C$_{6}$H$_{28}$N$_{6}$S$_{6}$Ge$_{2}$ (space group P$\bar{1}$), at the lattice parameters of C$_{6}$H$_{28}$N$_{6}$S$_{6}$Sn$_{2}$ | HSE06 hybrid DFT | theoretical minimum direct energy gap 3.822 eV
lead orthogermanate (space group I4/mmm) | HSE06 hybrid DFT | theoretical minimum direct energy gap 3.423 eV | median of the optical transition energies 7.470 eV
Li5BiO5 (space group C2/m) | r2SCANh | theoretical minimum direct energy gap 3.488 eV
Lu$_{2}$CN$_{2}$O$_{2}$ (space group P$\bar{3}$m1) | HSE06 hybrid DFT | theoretical minimum direct energy gap 5.199 eV
Pb4CdS4Te (space group I4/m), +0.5% uniaxial strain along [100] | HSE06 hybrid DFT | theoretical minimum direct energy gap 1.520 eV | elastic strain energy 0.111 meV/atom | uniaxial tensile stress (negative in compression) 0.311 GPa
C6H8O4 (space group P1), at 1 GPa | r2SCAN+D3(BJ) | theoretical minimum direct energy gap 3.627 eV
W$_{2}$MoSe$_{6}$ (space group P$\bar{6}$m2), at a pressure of 1 GPa | rev-vdW-DF2 | theoretical minimum direct energy gap 1.313 eV
Pb$_{3}$Zn$_{3}$S$_{2}$Se$_{4}$ (space group P$\bar{3}$m1) | HSE12s (remark: doubtful: the gap is so narrow that the bands may be crossed or inverted) | theoretical minimum direct energy gap 0.981 eV
disodium oxide (space group Fd$\bar{3}$m), -2% biaxial strain parallel to (111) | HSE06 hybrid DFT | theoretical minimum direct energy gap 2.369 eV | elastic strain energy 1.982 meV/atom | average in-plane stress (tensile positive) -0.384 GPa
C18H12ClN3O3 (space group P-1), at 2 GPa | GW (G0W0@r2SCAN) | theoretical minimum direct energy gap 3.763 eV
InAl$_{3}$BAs$_{5}$ (space group Cm) | HSE06 hybrid DFT | theoretical minimum direct energy gap 1.543 eV | m$_{h}$* (harmonic average over directions) 0.230 m_0
Ag$_{3}$PSe$_{4}$ (space group Pmn2$_{1}$), +1.5% biaxial strain parallel to (001) | HSE06 hybrid DFT (remark: doubtful: this method may have relaxed the cell to another structure than the given one) | theoretical minimum direct energy gap 1.349 eV | elastic strain energy 2.454 meV/atom | average in-plane stress (tensile positive) 1.002 GPa
Na4NiPtSe4 (space group Cm) | evGW0@PBEsol | theoretical minimum direct energy gap 1.669 eV
tellurium dioxide (space group Ima2), shear strain of +4.5% between the [001] and [100] directions | DFT (PBEsol) | theoretical minimum direct energy gap 2.641 eV [lab value: unstrained TeO2 (alpha-TeO2 (paratellurite), P41212): smallest direct gap 3.79 eV (powder, diffuse reflectance spectroscopy)]
GaBPAs (space group R3m), +2.4% equibiaxial strain in (0001), other strain components zero | optB88-vdW | theoretical minimum direct energy gap 0.800 eV
Sn$_{4}$ZnSeTe$_{4}$ (space group R3m), at the lattice parameters of Pb$_{4}$ZnSeTe$_{4}$ | HSEsol (remark: doubtful: a control may not isolate what it is meant to, or may not be quite as described) | theoretical minimum direct energy gap 0.753 eV
In$_{3}$Al$_{3}$As$_{4}$P$_{2}$ (space group Cm), at a pressure of 2 GPa | GW (G0W0@r2SCAN) | theoretical minimum direct energy gap 1.864 eV
ordered Ga$_{0.25}$Al$_{0.75}$P$_{0.5}$As$_{0.5}$ (space group Amm2), -1.6% biaxial strain parallel to (010) | HISS | theoretical minimum direct energy gap 2.213 eV
BaTl2Se2O8 (space group R-3m), +5.4% shear strain between [0001] and [11-20] | HSE06 hybrid DFT | theoretical minimum direct energy gap 5.565 eV | elastic strain energy 1.398 meV/atom | shear stress 0.461 GPa
B$_{5}$PAs$_{3}$Sb (space group R3m) | HSE06 hybrid DFT | theoretical minimum direct energy gap 2.278 eV
ordered Ca$_{0.5}$Sr$_{0.5}$S$_{0.5}$Te$_{0.5}$ (space group R3m) | HSE06 hybrid DFT | theoretical minimum direct energy gap 3.137 eV | m$_{h}$* (harmonic average over directions) 0.423 m_0 | G$_{Hill}$ 28.64 GPa | VRH Young's modulus 70.72 GPa | elastic constant C$_{11}$ 78.77 GPa | elastic constant C$_{12}$ 24.94 GPa
KScSSe (space group R3m) | HSE06 hybrid DFT | theoretical minimum direct energy gap 3.296 eV
ordered In$_{0.4}$Ga$_{0.6}$P$_{0.8}$As$_{0.2}$ (space group Cm) | MS-PBEl | theoretical minimum direct energy gap 1.129 eV
RuAl2 (space group Fddd) | HSE06 hybrid DFT | theoretical minimum direct energy gap 1.738 eV | G$_{Hill}$ 121.2 GPa | VRH Young's modulus 299.1 GPa | Poisson's ratio (Hill) 0.234 | polycrystalline P-wave velocity 7.445 km/s | transverse acoustic velocity v$_{T}$ in polycrystalline form 4.387 km/s